DFT results

DFT (PBEsol) gives the (11-20) surface of GaAlPSb (R3m) (6.2 Å film) an E_vac − E_VBM of 5.10 eV. r²SCAN+D3(BJ) gives the (010) surface of Sc4AlGaN6 (C2/m) (13.8 Å film) an E_vac − E_VBM of 3.40 eV. PBE0@PBE gives a neutral selenium-site vacancy (VSe) in a sheet of Ge2SSe (32-site supercell) an E_vac − E_VBM of 5.03 eV. DFT (PBE) predicts that the ZrS2(001) surface (P2_1/c, monoclinic) (t_film = 6.2 Å) has an E_vac − E_VBM of 6.53 eV. When ZrS2 (P-3m1) is measured, the ionisation energy is 6.9 eV (single crystal, (001) face, photoemission threshold). hybrid DFT (HSE06) gives a 2D form of SnSSe (remark: doubtful) an E_vac − E_VBM of 6.63 eV. DFT (PBEsol) gives the (100) surface of MgCdHg3S5 (Imm2) (6.2 Å film) an E_vac − E_VBM of 5.44 eV. rev-vdW-DF2 predicts that a 2D form of WSeTe (Pnnm, orthorhombic) (1L) has an E_vac − E_VBM of 5.02 eV. DFT (PBE) gives the (100) surface of SnSiO4 (Pmn21) (6.0 Å film) an E_vac − E_VBM of 7.50 eV. PBE+D3(BJ) gives a 2D form of LaBiO2I2 (P4mm, tetragonal) (number of layers: 3) (remark: doubtful) an E_vac − E_VBM of 6.40 eV. DFT (PBE) predicts that the GaAl2P3(11-20) surface (P3m1, trigonal) (t_film = 7.7 Å) has an E_vac − E_VBM of 5.66 eV. PBEsol+U+D3 gives the LaCuOS(100) surface (P4/nmm, tetragonal) (t_film = 6.0 Å) an E_vac − E_VBM of 3.99 eV. SCAN gives the InAlSb2(11-20) surface (P3m1, trigonal) (t_film = 6.7 Å) an E_vac − E_VBM of 5.14 eV. DFT (r2SCAN) gives the α-PbF2(010) surface (t_film = 5.8 Å) an E_vac − E_VBM of 6.39 eV. hybrid DFT (HSE06) gives a (10-10) thin film of Na3Bi (approx. thickness 9 Å, Li instead of the outermost Na) an E_vac − E_VBM of 3.62 eV. PBE0@PBE gives the MgO(110) surface (Fm-3m, cubic) (t_film = 19.3 Å) an E_vac − E_VBM of 6.38 eV. When MgO (Fm-3m) is measured, the ionisation energy is 9.1 eV (UPS). DFT (PBE) predicts that the MgZnO2(11-20) surface (P3m1, trigonal) (t_film = 8.2 Å) has an E_vac − E_VBM of 5.45 eV. DFT (PBEsol) predicts that the HfSiO4(110) surface (I4_1/amd, tetragonal) (t_film = 4.7 Å) has an E_vac − E_VBM of 7.87 eV. DFT (PBEsol) gives the B3 AlP(110) surface (t_film = 13.6 Å) an E_vac − E_VBM of 5.70 eV. DFT (PBEsol) gives the (11-20) surface of MgBe2As2 (P-3m1) (3.8 Å film) an E_vac − E_VBM of 5.33 eV. r²SCAN+rVV10 gives a sheet of AlGa2N3 (Fmm2) (3 layers) an E_vac − E_VBM of 5.76 eV. DFT (PBEsol) predicts that the (001) surface of GeSiO4 (C2) (6.3 Å film) has an E_vac − E_VBM of 8.10 eV. DFT (PBE) predicts that a 2D form of Al2Ga4Se3S3 (remark: doubtful) has an E_vac − E_VBM of 5.98 eV. PW91 gives the antifluorite K2S(111) surface (t_film = 8.6 Å) an E_vac − E_VBM of 3.26 eV. DFT (PBE) gives the 2H-AlN(10-10) surface (t_film = 8.0 Å) an E_vac − E_VBM of 5.59 eV. Experimentally, AlN (P63mc) has an ionisation energy of 9.5 eV (air-exposed epitaxial film, unchanged after sputter and anneal, synchrotron ARUPS). DFT (PBE) predicts that the Ag2GaAlO4(11-20) surface (P-3m1, trigonal) (t_film = 7.4 Å) has an E_vac − E_VBM of 5.33 eV. DFT-LDA gives the (001) surface of rock-salt SnTe (Fm-3m) (16.0 Å film) an E_vac − E_VBM of 4.28 eV. MS2 predicts that the B1 ZnO(001) surface (t_film = 4.3 Å) has an E_vac − E_VBM of 5.26 eV. In the lab, ZnO (P63mc) shows an ionisation energy of 7.7 eV (hole-blocking layer, quoted as HOMO level). DFT (PBE) predicts that the (010) surface of HfZrO4 (P21/m) (7.1 Å film) has an E_vac − E_VBM of 6.02 eV. revPBE+D3(BJ) gives a 2D form of Sb2Te3 (R-3m, rhombohedral) (1L) an E_vac − E_VBM of 4.04 eV. DFT (r2SCAN) gives a 2D form of ZnSiCl6 an E_vac − E_VBM of 7.89 eV. DFT (PBEsol) predicts that the Zn3SeTe2(100) surface (Imm2, orthorhombic) (t_film = 6.3 Å) has an E_vac − E_VBM of 5.35 eV. DFT (PBEsol) predicts that the Li2TaNbO6(11-20) surface (R-3, rhombohedral) (t_film = 10.4 Å) (remark: doubtful: the cells may differ in a second way, such as a distortion that only some of them made, so their differences needn't come from the stated change) has an E_vac − E_VBM of 6.81 eV.